Calculated properties

Within rSCAN, the (100) facet of In2NAs (Pmn21) (thickness t = 7.8 Å) is found to have a calculated smallest direct gap of 1.011 eV.
The (110) surface of MgZnO2 (P4/mmm) (6.4 Å film) was studied in PBEsol, where its calculated smallest direct gap equals 2.613 eV. Measurements on MgZnO2 (alloy, P63mc) find a band gap of 4.5 eV (film).